{"formula": "Ge", "sg": "P43212", "case": "-0.5% biaxial strain in the (001) plane", "xc": "r2SCAN", "average volume per atom [Å3/atom]": 20.7, "measured": "unstrained Ge (P43212): volume 20.45 Å³/atom (diffraction)"}
{"formula": "HgN2", "sg": "C2/m", "case": "pressurized to 1 GPa", "xc": "LDA", "remark": "doubtful: this method may have relaxed the cell to another structure than the given one", "average volume per atom [Å3/atom]": 17.1}
{"formula": "ordered Zr0.25Ti0.75Se3", "sg": "Cm", "case": "uniaxial strain ∥ [100]: -1%", "xc": "rev-vdW-DF2", "average volume per atom [Å3/atom]": 21.6}
{"formula": "LiAlO2", "sg": "P63/mmc", "case": "at 4 GPa", "xc": "PBEsol", "average volume per atom [Å3/atom]": 9.5, "measured": "LiAlO2 (P41212) at ambient pressure: volume 10.52 Å³/atom (diffraction)"}
{"formula": "InSc2BSb4", "sg": "P-4m2", "xc": "PBEsol", "average volume per atom [Å3/atom]": 29.3}
{"formula": "hexagonal BN", "case": "uniaxial strain ∥ [1-100]: -2.4%", "xc": "GFN1-xTB (tight binding)", "average volume per atom [Å3/atom]": 9.1, "measured": "unstrained BN (P63/mmc): volume 9.04 Å³/atom (diffraction)"}
{"formula": "LiCo2IO6", "sg": "R3", "case": "(10-10) in-plane biaxial strain of +1.5%", "xc": "r2SCAN", "average volume per atom [Å3/atom]": 10.0}
{"formula": "TiRe2S4Se2", "sg": "P3m1", "case": "pressurized to 1 GPa", "xc": "rev-vdW-DF2", "average volume per atom [Å3/atom]": 19.4}
{"formula": "TiCo6Ge6", "sg": "P6/mmm", "case": "uniaxial strain ∥ [0001]: -0.75%", "xc": "vdW-DF", "average volume per atom [Å3/atom]": 13.8}
{"formula": "CoNiV2Sb4", "sg": "P-3m1", "xc": "SevenNet-l3i5 (machine-learned potential)", "average volume per atom [Å3/atom]": 18.7}
{"formula": "MnPt7", "sg": "Cmmm", "case": "-1.5% biaxial strain in the (001) plane", "xc": "SevenNet-l3i5 (machine-learned potential)", "average volume per atom [Å3/atom]": 15.2}
{"formula": "C7H6N2", "sg": "P21", "case": "pressurized to 0.5 GPa", "xc": "HSE06+D3", "average volume per atom [Å3/atom]": 9.2, "measured": "C7H6N2 (P21) at ambient pressure: volume 9.55 Å³/atom (110 K, diffraction)"}
{"formula": "TaRhAu", "sg": "I4mm", "xc": "r2SCAN", "average volume per atom [Å3/atom]": 16.3}
{"formula": "Ag3In2", "sg": "Fddd", "xc": "r2SCAN", "average volume per atom [Å3/atom]": 20.1}
{"formula": "PtSe2O6F2", "sg": "P-3", "xc": "rev-vdW-DF2", "average volume per atom [Å3/atom]": 14.3}
{"formula": "YIr2In", "sg": "P63/mmc", "xc": "PBEsol", "average volume per atom [Å3/atom]": 19.1}
{"formula": "CdZrCu4", "sg": "F-43m", "xc": "mBEEF", "average volume per atom [Å3/atom]": 14.2}
{"formula": "TiMoTaC3", "sg": "P3m1", "case": "pressurized to 8 GPa", "xc": "vdW-DF3-opt2", "average volume per atom [Å3/atom]": 10.2}
{"formula": "Ti8Ru3Ag", "sg": "P4/mmm", "xc": "WC", "average volume per atom [Å3/atom]": 15.4}
{"formula": "VTi2Si3C6", "sg": "P3m1", "case": "pressurized to 2 GPa", "xc": "PET-OMat-S (machine-learned potential)", "average volume per atom [Å3/atom]": 11.5}
{"formula": "Zr3Co2Cu", "sg": "P4/mmm", "case": "(001) in-plane biaxial strain of +1%", "xc": "EAM (force field)", "average volume per atom [Å3/atom]": 16.2}
{"formula": "RhCu4Al5", "sg": "C2/m", "case": "(010) in-plane biaxial strain of +3%", "xc": "PBEsol", "average volume per atom [Å3/atom]": 14.4}
{"formula": "MgBeZn2S4", "sg": "I-42m", "xc": "HSE06", "average volume per atom [Å3/atom]": 18.9}
{"formula": "Ni9GeSb2", "sg": "P4/mmm", "case": "uniaxial strain ∥ [001]: -2%", "xc": "r2SCAN", "average volume per atom [Å3/atom]": 12.0}